Simulation summary

## C6H8Cl2N2Ni (space group No. 13)
B3LYP results
calculated E_g (direct): 3.789 eV

## C31H16Br2N9 (space group P-1), at 1.5 GPa
r2SCAN meta-GGA results
remark: doubtful: the gap is so narrow that the bands may be crossed or inverted
calculated E_g (direct): 0.062 eV

## CdGeIn2O5 (space group No. 156), on the lattice of CdGeGa2O5
revM11 results
calculated E_g (direct): 7.692 eV

## CsGeSb (space group No. 186), on the lattice of CsSnSb
r2SCAN meta-GGA results
remark: doubtful: the gap is so narrow that the bands may be crossed or inverted
calculated E_g (direct): 0.442 eV

## chalcopyrite cadmium silicon arsenide, -2.25% biaxial strain in the (100) plane
HSE06 hybrid DFT results
calculated E_g (direct): 1.590 eV
harmonic average of the effective mass of holes over crystal directions: 0.188 m₀
E(ε) − E(0): 8.485 meV per atom
mean biaxial stress (tension positive): -2.462 GPa
measured: unstrained CdSiAs2 (chalcopyrite, I-42d): band gap 1.55 eV

## RbKSrCr2O8 (space group No. 160), +4.5% biaxial strain in the (0001) plane, other dimensions held
r2SCAN+rVV10 results
calculated E_g (direct): 3.293 eV

## CB4Cl6O (space group No. 160), at 1 GPa
MN12-SX results
calculated E_g (direct): 5.500 eV

## ScBiS3 (space group No. 161), -2% biaxial strain in the (0001) plane
vdW-DF2 results
calculated E_g (direct): 1.520 eV

## Tl3Na6SbAs2O12 (space group I222)
r2SCAN meta-GGA results
calculated E_g (direct): 3.088 eV

## half-Heusler TiPtGe (space group F-43m), +0.75% uniaxial strain along [110]
HSE06 hybrid DFT results
calculated E_g (direct): 2.541 eV
harmonic average of the effective mass of holes over crystal directions: 0.583 m₀
E(ε) − E(0): 0.611 meV per atom
uniaxial stress (+ tensile, − compressive): 1.511 GPa

## MgTe (space group F-43m)
HSE06 hybrid DFT results
calculated E_g (direct): 3.247 eV
measured: band gap 3.5 eV (quoted in the Experimental column of Table 1)

## Sc3CrN4 (space group No. 13)
HSE06 hybrid DFT results
calculated E_g (direct): 1.649 eV
largest local spin magnetic moment μ_spin: 2.807 μ_B

## yttrium sulfide (space group No. 11), on the lattice of Bi2S3
DFT (PBEsol) results
calculated E_g (direct): 2.033 eV
measured: unstrained Y2S3 (monoclinic, P21/m): band gap 2.58 eV

## C4H9PO4Se (space group No. 7), at 2 GPa
DD-r2SCANH results
calculated E_g (direct): 6.549 eV

## antimony pentachloride (space group No. 14)
HSE06+D3(BJ) results
calculated E_g (direct): 2.964 eV
harmonic average of the effective mass of holes over crystal directions: 2.291 m₀

## In3Al2P4As (space group No. 44)
HSE06 hybrid DFT results
calculated E_g (direct): 1.977 eV